GeTc2O6 (P-31m, No. 162); DFT (r2SCAN); ΔEf: -1.66 eV/atom
NaOsO3 (R-3); hybrid DFT (HSE06); calculated band gap: 2.28 eV; vs expt.: NaOsO3 (Pnma): band gap 0.1 eV (extrapolated to 0 K, by optical conductivity)
HfSi6 (Cmcm, No. 63); DFT (r2SCAN); crystallographic density Dx: 4.40 g/cm³; energy relative to the most stable decomposition products: 64 meV atom⁻¹; E_coh: 5.09 eV/atom; DOS(EF): 0.12 per eV per atom
SnSrO (P-1, No. 2); DFT (r2SCAN); cell volume per atom: 23.8 Å3/atom
MnCeO3 perovskite (Pnma, No. 62); r2SCAN+U; crystallographic density Dx: 6.59 g/cm³; energy relative to the most stable decomposition products: 49 meV atom⁻¹; DOS(EF): 0.56 per eV per atom
ZnTe (Pnnm, No. 58); r2SCAN+rVV10; magnetic moment: 0.00 Bohr magnetons per atom
NbNiYO5 (Imm2, No. 44); r2SCAN+U; crystallographic density Dx: 4.53 g/cm³; energy relative to the most stable decomposition products: 332 meV atom⁻¹
La8Ti5Tc3O28 (R-3m); r2SCAN+U; largest local moment: 1.72 Bohr magnetons; magnetic polarization J: 0.00 T; energy change from FM to the most stable non-FM ordering: -35 meV per magnetic atom